Simulation summary

* Na2O (Fd-3m), -1% biaxial strain in the (111) plane: r2SCAN0 computed smallest direct gap 3.212 eV, energy relative to the unstrained cell 0.571 meV/atom, mean in-plane stress, positive in tension -0.211 GPa
* ordered In$_{0.25}$Sc$_{0.75}$N (No. 160), (0001) plane strained biaxially by +3.6%, remaining dimensions unchanged: evGW0@r2SCAN computed smallest direct gap 2.333 eV
* In$_3$AlP$_2$Sb$_2$ (No. 115): r²SCAN computed smallest direct gap 0.530 eV
* SrPbZn2O2S2 (No. 156), +2.4% uniaxial strain along [11-20]: HSE computed smallest direct gap 3.318 eV, median energy of the optical transitions 6.990 eV
* ordered Si$_{0.5}$Sn$_{0.5}$ (No. 216), (111) plane strained biaxially by +1.5%, remaining dimensions unchanged: GGA-PBEsol computed smallest direct gap 0.297 eV
* Cd$_2$TaN$_3$ (No. 12): M05 computed smallest direct gap 2.936 eV
* Ar (argon) (No. 229), at a pressure of 2 GPa: SCAN computed smallest direct gap 9.750 eV; vs lab value: Ar (solid, Fm-3m) at ambient pressure: band gap 13.85 eV (exciton series limit, solidified gas, electron energy loss)
* C14H16Ag2N6O8 (P-1): B3LYP computed smallest direct gap 4.565 eV
* BaPb$_2$Te$_3$ (No. 164), (0001) plane strained biaxially by -1%: HSE computed smallest direct gap 1.816 eV, median energy of the optical transitions 3.570 eV
* Ge2H4O2SSe (Pc): HSE computed smallest direct gap 3.805 eV
* Cu$_2$CdSiSe$_2$Te$_2$ (No. 42), (100) plane strained biaxially by -0.75%: r2SCAN50 computed smallest direct gap 3.541 eV
* TeAsI (No. 11): GW (G0W0@r2SCAN) computed smallest direct gap 1.440 eV
* thortveitite-type indium disilicate, -1.6% [001] uniaxial strain: LAK computed smallest direct gap 3.805 eV
* C6H12N2O8 (P-1), at 6 GPa: HISS computed smallest direct gap 6.039 eV, hole mass (harmonic mean over directions) 3.003 m_e
* SrPbBi$_4$O$_8$ (No. 8): TASK computed smallest direct gap 3.450 eV
* Cd$_2$Al$_2$Se$_3$Te$_2$ (No. 164), (0001) plane strained biaxially by +3%, remaining dimensions unchanged: r2SCAN0 computed smallest direct gap 2.866 eV
* C$_{18}$H$_8$N$_4$O$_2$ (No. 14): HSE06+D3(BJ) (remark: doubtful: the cell isn't fully relaxed) computed smallest direct gap 2.781 eV
* PbMgSn2SeS3 (Cm), on the lattice of PbCdSn2SeS3: HSE computed smallest direct gap 1.304 eV
* Ag$_5$FCl$_4$ (No. 139): GFN1-xTB (tight binding) computed smallest direct gap 1.912 eV
* C4H9NO4Se (Pc): HSE06+D3(BJ) (remark: doubtful: the cell isn't fully relaxed) computed smallest direct gap 5.341 eV, hole mass (harmonic mean over directions) 2.411 m_e
* AuCl$_3$ (gold trichloride) (No. 14): r2SCAN+D3(BJ) computed smallest direct gap 1.489 eV
* SrCa$_4$Bi$_2$O$_2$ (No. 25): HSE computed smallest direct gap 1.193 eV
* GeBi$_6$Te$_{10}$ (No. 166), (0001) plane strained biaxially by -1.2%: HSE06+D3(BJ) computed smallest direct gap 1.055 eV
* C$_7$H$_5$Br$_2$NO$_2$ (No. 2), -3% [001] uniaxial strain: HSE06+D3(BJ) computed smallest direct gap 3.736 eV, hole mass (harmonic mean over directions) 2.563 m_e
* La$_3$YAl$_2$O$_9$ (No. 156): HSEsol computed smallest direct gap 3.999 eV
* SnPb$_2$STe$_2$ (No. 44): HSE computed smallest direct gap 0.521 eV
* Cd$_2$SnS$_2$Te (No. 156), constrained to the Pb$_2$SnS$_2$Te lattice: HSE (remark: doubtful: a control may not isolate what it is meant to, or may not be quite as described) computed smallest direct gap 0.540 eV
* ordered SnSe$_{0.5}$Te$_{0.5}$ (No. 8), +1% [100] uniaxial strain: MS0 computed smallest direct gap 0.713 eV
* MoO3-II (P21/m), -1% biaxial strain in the (001) plane: HSE computed smallest direct gap 3.974 eV, median energy of the optical transitions 7.111 eV; vs lab value: MoO3 (orthorhombic alpha-MoO3, Pnma): smallest direct gap 3.2 eV (nanostructure, diffuse reflectance spectroscopy)
* YIn$_5$AlN$_7$ (No. 160), (0001) plane strained biaxially by +1%: evGW0@r2SCAN computed smallest direct gap 1.254 eV
* CaBi$_2$HfO$_6$ (No. 187): GGA-PBEsol computed smallest direct gap 0.584 eV
* Ga$_5$Al$_2$Sb$_7$ (No. 119), -2.4% [001] uniaxial strain: HSE computed smallest direct gap 0.956 eV, energy relative to the unstrained cell 3.467 meV/atom, uniaxial stress, positive in tension -1.480 GPa